Formula & Symmetry & Functional & Result & experimental value \\
\hline
NbPd2Pt3 & P21/m & r²SCAN & single-crystal elastic constant C44 121 GPa; single-crystal elastic constant C55 67.0 GPa; single-crystal elastic constant C66 129 GPa; single-crystal elastic constant C15 -0.9 GPa; single-crystal elastic constant C25 -1.7 GPa; single-crystal elastic constant C35 1.0 GPa & - \\
monoclinic Au$_7$Mg$_3$ & #12 & r²SCAN & PDOS(E$_F$) of gold 5d orbitals per eV per atom of Au 0.068 & - \\
cubic IrRhSnZn & #216 & r²SCAN & Rh 4d PDOS per atom integrated over occupied states 8.6; centroid of the occupied Rh 4d PDOS (E$_F$ = 0) -2.99 eV; Ir 5d PDOS per atom integrated over occupied states 8.4; centroid of the occupied Ir 5d PDOS (E$_F$ = 0) -3.25 eV; Zn 3d PDOS per atom integrated over occupied states 10; centroid of the occupied Zn 3d PDOS (E$_F$ = 0) -7.84 eV & - \\
tetragonal In$_2$Se$_5$ & #87 & r²SCAN+rVV10 & DOS effective mass m$_d$* of the conduction band 0.55 m_0; 300 K effective density of conduction-band states N$_C$ 1e+19 cm^-3; energy separation between the two lowest conduction bands 0.96 eV; effective mass (holes) 0.68 m_0; density-of-states mass m$_d$* for holes 2.7 m_0; effective density of states for holes at T = 300 K 1.1e+20 cm^-3 & - \\
orthorhombic Cl$_{12}$HfSe$_2$ & #43 & r²SCAN+rVV10 & DOS effective mass m$_d$* of the conduction band 11 m_0; 300 K effective density of conduction-band states N$_C$ 8.9e+20 cm^-3; energy separation between the two lowest conduction bands 0.00 eV; effective mass (holes) 7.4 m_0; density-of-states mass m$_d$* for holes 5.0 m_0; effective density of states for holes at T = 300 K 2.8e+20 cm^-3 & - \\
tetragonal IrSrZn$_3$ & #129 & r²SCAN & V/N 20.7 A^3/atom & - \\
triclinic Cl$_6$PtS$_2$ & #2 & r²SCAN+SOC & SOC-induced valence-band spin splitting 0.00 meV; spin-splitting parameter α of the valence band 0.00 eV Å; CB spin splitting 0.00 meV; coefficient α of the linear-in-k spin splitting in the conduction band 0.00 eV Å & - \\
Hf4GeP7 & Pm & r²SCAN & principal EFG component V$_{zz}$ at the Ge site -20.0 ×10²¹ V/m²; electric field gradient asymmetry η at the germanium nucleus 0.04; size of the Ge NMR quadrupolar coupling C$_Q$ 95.0 MHz; position of the highest-frequency peak in the germanium NQR spectrum 15.8 MHz & - \\
rhombohedral Cr$_3$MnW$_2$ & #166 & r²SCAN & maximum sphere-projected spin moment 2.53 μ_B & - \\
CaLa4Te5 & I4/m & r²SCAN+rVV10 & PDOS(E$_F$) of calcium 3d orbitals per eV per atom of Ca 0.27; PDOS(E$_F$) of lanthanum 5d orbitals per eV per atom of La 0.93; PDOS(E$_F$) of lanthanum 4f orbitals per eV per atom of La 0.21; PDOS(E$_F$) of tellurium 5s orbitals per eV per atom of Te 0.003; PDOS(E$_F$) of tellurium 5p orbitals per eV per atom of Te 0.064 & - \\
monoclinic CdF$_6$K$_2$Li$_2$ & #12 & r²SCAN & energy separation ΔE to the next valence band 0.06 eV & - \\
tetragonal Ag$_2$PdZn & #123 & r²SCAN & ε′(633 nm) -11; imaginary permittivity ε″ at 633 nm 16 & - \\
rhombohedral In$_3$Na$_3$O$_8$Pb & #166 & r²SCAN shifted to the HSE06 gap & long-wavelength refractive index 1.90; high-frequency dielectric constant 3.62; 589 nm refractive index 1.96; long-wavelength Δn 0.104; optical anisotropy Δn (589 nm) 0.111; Abbe number 22 & - \\
cubic Rh$_2$Sc & #227 & r²SCAN & unscreened Drude plasma energy 3.62 eV; lowest volume plasmon energy E$_p$ 9.49 eV; plasmonic figure of merit −ε′/ε″ at 633 nm 0.45; solar absorptance α$_s$ (opaque) 30 %; VLT (10 nm film) 11 %; mean imaginary dielectric constant ε₂ due to interband transitions at wavelengths of 800 to 2500 nm 62 & - \\
hexagonal NRe$_2$ & #194 & r²SCAN & G-modulus 210 GPa; Young's modulus 540 GPa; lateral contraction ratio ν 0.29; density 18.7 g/cm^3; B 416 GPa; A^U 0.09 & bulk modulus 401 GPa (powder, experimental bulk modulus from cited work) \\
C14H20N6NiS4 & P-1 & r²SCAN+rVV10 & G-modulus 4.2 GPa; Young's modulus 11.4 GPa; lateral contraction ratio ν 0.35; density 1.53 g/cm^3; B 11.4 GPa; A^U 12 & - \\